Co2NI (space group P-4m2) was studied in GGA-PBEsol, where its ρ equals 7.053 g cm⁻³, its average nearest-neighbor distance ⟨d_NN⟩ equals 2.014 Å, its lattice parameter a equals 3.247 Å, its lattice constant c equals 5.777 Å and its mean distance d_avg of the 4 nearest atoms from the I site equals 2.675 Å.
Within GGA-PBE, TaMoC2 (space group P-3m1) is found to have a ρ of 11.22 g cm⁻³, an average nearest-neighbor distance ⟨d_NN⟩ of 2.233 Å, a lattice parameter a of 3.006 Å, a lattice constant c of 5.691 Å and a mean distance d_avg of the 6 nearest atoms from the Mo site of 2.221 Å.
Within GGA-PBE, Li2H2NCl (space group Pm) is found to have a ρ of 1.710 g cm⁻³, an average nearest-neighbor distance ⟨d_NN⟩ of 1.619 Å, a lattice parameter a of 3.442 Å, a unit-cell parameter b of 2.896 Å, a lattice constant c of 6.367 Å and a lattice angle β of the conventional cell of 90.75 degrees.
MnCo2Al (space group I4/mmm) was studied in GGA-PBEsol, where its ρ equals 7.473 g cm⁻³, its average nearest-neighbor distance ⟨d_NN⟩ equals 2.454 Å, its lattice parameter a equals 3.733 Å, its lattice constant c equals 6.370 Å and its mean distance d_avg of the 8 nearest atoms from the Co site equals 2.454 Å.
Within GGA-PBE, Co4Ni3Al7 (space group P3m1) is found to have a ρ of 5.544 g cm⁻³, an average nearest-neighbor distance ⟨d_NN⟩ of 2.448 Å, a lattice parameter a of 2.726 Å, a lattice constant c of 27.95 Å and a mean distance d_avg of the 12 nearest atoms from the Ni site of 2.603 Å.
Within GGA-PBEsol, HfNbV2O8 (space group P2) is found to have a ρ of 5.744 g cm⁻³, an average nearest-neighbor distance ⟨d_NN⟩ of 1.949 Å, a lattice parameter a of 5.458 Å, a unit-cell parameter b of 5.455 Å, a lattice constant c of 5.569 Å and a lattice angle β of the conventional cell of 119.1 degrees.
Within GGA-PBEsol, B2 PdMn (space group Pm-3m) is found to have a ρ of 9.443 g cm⁻³, an average nearest-neighbor distance ⟨d_NN⟩ of 2.641 Å, a lattice parameter a of 3.050 Å and a mean distance d_avg of the 8 nearest atoms from the Pd site of 2.641 Å. Experiment gives it a = 3.15 Å (diffraction).
IrNiSi2 (space group Pm) was studied in GGA-PBEsol, where its ρ equals 9.698 g cm⁻³, its average nearest-neighbor distance ⟨d_NN⟩ equals 2.331 Å, its lattice parameter a equals 7.860 Å, its unit-cell parameter b equals 3.420 Å, its lattice constant c equals 7.872 Å and its lattice angle β of the conventional cell equals 96.31 degrees.